Calculated properties

compound, symmetry, case, theory, remark, result, experiment
GdGa3O6, R3, -, LDA, -, formation energy -2.6 eV/atom, -
TaWS2Se2, P3m1, "Sb substituting for Se (next to 3 W), 1 in 8", r²SCAN+rVV10, -, a-axis lattice constant 3.332 Å; c-axis length 12.75 Å; average nearest-neighbor distance at the 3-coordinate dopant site 2.761 Å; per-atom volume change ΔV/V0 1.584 %, -
sulvanite (Cu3VS4), -, "Ti replacing vanadium (Ti_V), 1 in 4", r²SCAN+D3(BJ)-ATM, -, substitution energy E_sub -0.3 eV, -
Sn2Ge3Si3, Cm, -, r²SCAN, -, theoretical maximum bandgap in the neighbourhood of the Fermi energy 0.422 eV; theoretical E_gap (HOMO-LUMO) 0.422 eV, -
damiaoite (PtIn2), -, -, PBEsol, -, average volume per atom 22 Å^3/atom, volume = 21.37 Å³/atom (diffraction)
gallium(II) sulfide (GaS), R-3m, "freestanding sheet, 3 layers", HSE06@PBE, -, IP 6.2 eV, GaS (P63/mmc): ionisation energy = 6.5 eV (ultraviolet photoemission in ultrahigh vacuum)
InGaAlN3, P21, "(100) slab, 14.7 Å film", HSE06@PBE, -, E_vac − E_CBM 3.8 eV, -
Mg2GeSiO6, R3, "neutral O monovacancy (V_O) (site 1 of 2), 40-atom cell", HSE06@PBE, -, theoretical maximum bandgap in the neighbourhood of the Fermi energy 4.614 eV; theoretical E_gap (HOMO-LUMO) 4.614 eV, -
TiNbRu2, P4/mmm, "(110) surface, 4.3 Å film", PET-OMat-S (machine-learned potential), -, surface energy σ 2.2 J/m2, -
Heusler TiFe2Sn, Fm-3m, "(110) surface, 4.2 Å film", r²SCAN, doubtful, work function 4.2 eV, -
MgZrRuGa, F-43m, "(110) slab, 4.5 Å film", PBE, -, D(E) averaged from about 0.2 eV below to about 0.2 eV above EF 1.283 states/eV per atom, -
AlCu, -, "(11-20) thin film, about 8 Å thick ({110} on the underlying cubic axes), with Pt for the outermost Cu", PBEsol, doubtful, D(E) averaged from about 0.2 eV below to about 0.2 eV above EF 0.348 states/eV per atom, -
TaMoS2Te2, Cm, "freestanding sheet, 2 layers", LDA, doubtful, work function 5.3 eV, -
nickel diphosphide (NiP2), -, "(001) thin film, about 14 Å thick, with S for the outermost P", PBEsol, -, average nearest-neighbor distance ⟨dNN⟩ 2.193 Å; thickness between the outermost atoms 12.11 Å; distance from a substituted site to the nearest host atom in the film 2.163 Å, -
InSb, -, "(110) film, about 9 Å thick, with P for the outermost Sb", r²SCAN, -, IP 5.0 eV, -
In3GaN3As, Cm, -, GFN1-xTB (tight binding), -, longitudinal wave speed cL in a polycrystal 3.718 km/s; transverse sound velocity vt of the polycrystalline aggregate 1.532 km/s; θD from the mean sound velocity 196.9 K, -
Zn2SeTe, P3m1, "(11-20) surface, 4.1 Å film", HSE06@PBE, -, IP 6.3 eV, -
Al2CS, R3m, -, PBEsol, -, θD from the mean sound velocity 629.5 K, -
carbon (C), Fd-3m, "(110) slab, 5.0 Å film, hydrogen-capped", HSE06@PBE, -, E_vac − E_CBM 0.9 eV, -
NbVC, P3m1, "(11-20) slab, 4.5 Å film", PBE, -, work function 3.5 eV, -
Ga5AlSb6, P3m1, "neutral Al self-interstitial (Al_i), 36-atom cell", r²SCAN+D4, doubtful, total magnetization of the cell 0.333 μ_B; largest on-site spin moment 0.025 μ_B, -
beta-NaS, P63/mmc, "(11-20) surface, 11.3 Å film", LDA, doubtful: it includes the strain energy of another functional's geometry, surface energy σ 0.5 J/m2, -
InGaTe2, R-3m, "(11-20) surface, 8.4 Å film", PBEsol, -, work function 4.6 eV, -
ordered Ge1.5Si1.5N4, R3, "C replacing N (C_N) (next to 3 Ge), 1 in 16", HSE06@PBE, -, theoretical E_gap (HOMO-LUMO) 2.349 eV; total magnetization of the cell 1 μ_B; largest on-site spin moment 0.241 μ_B, -
Ga2NP, P3m1, "(11-20) slab, 5.3 Å film", PBE, -, E_vac − E_CBM 4.4 eV, -
Mg12Zn4Te15I, R3m, -, HSE06, -, theoretical maximum bandgap in the neighbourhood of the Fermi energy 2.461 eV; largest on-site spin moment 0.056 μ_B, -
TiTaSi4, F222, "neutral Si monovacancy (V_Si) (10-fold site), 36-atom cell, from the pure elements", PET-OMAD-S (machine-learned potential), -, formation energy 2.2 eV, -
Ge2SiC, P-4m2, "neutral Ge-on-Si antisite, 32-atom cell, from the pure elements", AM05, doubtful: it includes the strain energy of another functional's geometry, formation energy 0.1 eV, -
InAl2P3, P3m1, "Pb substituting for Al (site 2 of 2), 1 in 8", LDA, "doubtful: the moment doesn't fit the electron count, so bands are partly filled on this k-mesh", total magnetization of the cell 0.554 μ_B; largest on-site spin moment 0.102 μ_B, -
LiAgS, I4/mmm, -, PBE, -, crystallographic density Dx 3.521 g cm⁻³; average nearest-neighbor distance ⟨dNN⟩ 2.384 Å; a-axis lattice constant 10.85 Å; c-axis length 4.707 Å; mean S–neighbor distance (6 nearest neighbors) 2.456 Å, -
SbTe, P-3m1, "(10-10) slab, 8.7 Å film", PBEsol, -, average nearest-neighbor distance ⟨dNN⟩ 2.856 Å; extent of the slab's atomic coordinates along the surface normal 9.322 Å; minimum nearest-neighbour distance 2.687 Å, -
ordered HgS0.5Te0.5, R3m, "(11-20) slab, 6.5 Å film", PBE, -, surface energy σ 0.1 J/m2, -